* orthorhombic perovskite NaO₃Sb: HSE06 hybrid DFT E_f -1.6 eV atom⁻¹
* Mo₃V (space group Fm3̄m): r2SCAN meta-GGA E_f -0.1 eV atom⁻¹
* AsNa (space group P2₁2₁2₁): r2SCAN+rVV10 E_f -0.5 eV atom⁻¹; vs experiment: formation enthalpy = -0.499 eV/atom (single crystal, 298.15 K)
* CaGeTe₂ (space group R3̄m): r2SCAN+rVV10 E_f -0.9 eV atom⁻¹
* Cd₃Ga₂Te₆ (space group C2): HSE06 hybrid DFT E_f -0.5 eV atom⁻¹
* LuSe₂ (space group C2/m): r2SCAN meta-GGA E_f -1.7 eV atom⁻¹
* CaYZn₄ (space group Immm): r2SCAN meta-GGA E_f -0.4 eV atom⁻¹
* Al₄Mo₂Y (space group I4/mmm): r2SCAN meta-GGA E_f -0.4 eV atom⁻¹
* LaCd6 (space group I4/mmm), no spin: r2SCAN meta-GGA E_f -0.2 eV atom⁻¹
* perovskite GdO₃Ti: r2SCAN+U E_f -3.5 eV atom⁻¹
* BaCuTe2 (space group P21/c): r2SCAN meta-GGA E_f -1.0 eV atom⁻¹
* SmPdCd (space group P-62m): r2SCAN meta-GGA E_f -0.7 eV atom⁻¹
* CsPtTl₄ (space group Pmma): r2SCAN meta-GGA E_f -0.2 eV atom⁻¹
* TiCrAs (space group P-62m): r2SCAN meta-GGA E_f -0.6 eV atom⁻¹
* AgZn2InS4 (space group I-4): r2SCAN+rVV10 E_f -0.8 eV atom⁻¹
* β-BaO₈P₂Zr: r2SCAN meta-GGA E_f -3.1 eV atom⁻¹
* β-Nb2N (space group P-31m): OFR2 E_f -1.1 eV atom⁻¹; vs experiment: formation enthalpy = -255.6 kJ/mol (298.15 K, combustion bomb calorimetry)
* BaLaSi2 (space group Cmcm): r2SCAN meta-GGA E_f -0.7 eV atom⁻¹
* Bi2SeS2 (space group R-3m): r2SCAN+rVV10 E_f -0.4 eV atom⁻¹
* Ca₃Ge₃Zn (space group Imm2): r2SCAN meta-GGA E_f -0.7 eV atom⁻¹
* Ba₂Cu₂S₅Zr (space group C2/m): r2SCAN meta-GGA E_f -1.7 eV atom⁻¹
* Bi2Ge3Te6 (space group R3m): vdW-DF-cx E_f -0.1 eV atom⁻¹; vs experiment: Bi2Ge3Te6 (R-3m): formation enthalpy = -234 kJ/mol
* AlTeY₂ (space group Cmcm): HSE06 hybrid DFT E_f -1.1 eV atom⁻¹
* Hf₂NSn MAX phase (space group P6₃/mmc): r2SCAN meta-GGA E_f -1.1 eV atom⁻¹